Calculated properties

With vdW-DF3-opt2, we obtain for orthorhombic Ba2BiInS5 in Cmc2_1 a cell volume per atom of 27.0 Å³/atom. Measurements on it find a volume of 27.36 Å³/atom (293 K, diffraction).
Calculations on delafossite CuInO2 in R-3m with r2SCAN (remark: the highest of several in any direction) yield a longitudinal-optical (LO) phonon frequency at the Brillouin zone center of 722 cm-1.
Calculations on smithsonite (CO3Zn) with vdW-DF-cx yield a bulk elastic modulus of 129 GPa. Measurements on CO3Zn (R-3c) find a bulk modulus of 124 GPa.
Calculations on cubic B6Nd in Pm-3m with HSEsol yield a cell volume per atom of 9.9 Å³/atom. Experimentally, B6Nd (Pm-3m) has a volume of 10.05 Å³/atom (diffraction).
Calculations on jadarite B3HLiNaO8Si with PBE+D3 yield a bulk elastic modulus of 62 GPa.
Calculations on 2H-MoSe2 in P63/mmc with r²SCAN+rVV10 yield a cell parameter a of 3.305 Å and a cell length c of 13.092 Å. When it is measured, a = 3.29, c = 12.92 Å (powder XRD).
Calculations on chalcopyrite CdGeP2 in I-42d with PBEsol yield a cell parameter a of 5.713 Å and a cell length c of 10.839 Å. When it is measured, a = 5.768 Å (chalcopyrite, 298 K).
Calculations on tetragonal AlGeNd in I4_1md with revPBE yield a P-wave velocity of 4.84 km/s, a S-wave velocity VS of 2.88 km/s and a T_Debye of 334 K.
With HISS, we obtain for chalcopyrite CuAlSe2 in I-42d (on the r2SCAN structure) a theoretical minimum vertical gap between the valence and conduction bands of 2.83 eV. Experiment gives CuAlSe2 (I-42d) a band gap of 2.67 eV (chalcopyrite, 298 K).
With revPBE+D3, we obtain for farringtonite (Mg3O8P2) a cell volume per atom of 12.2 Å³/atom. In the lab, it shows a volume of 10.99 Å³/atom (diffraction).
With G0W0@HSE06, we obtain for orthorhombic B3NO10Pb3 in Pnma (with r2SCAN cell and atomic positions) a theoretical energy band gap of 6.06 eV.
With HSEsol, we obtain for orthorhombic IrSe2 in Pnma a cell parameter a of 20.763 Å, a b of 3.728 Å and a cell length c of 5.896 Å. Experimentally, it has a = 20.94, b = 3.74, c = 5.93 Å (diffraction, on the paper's own axes).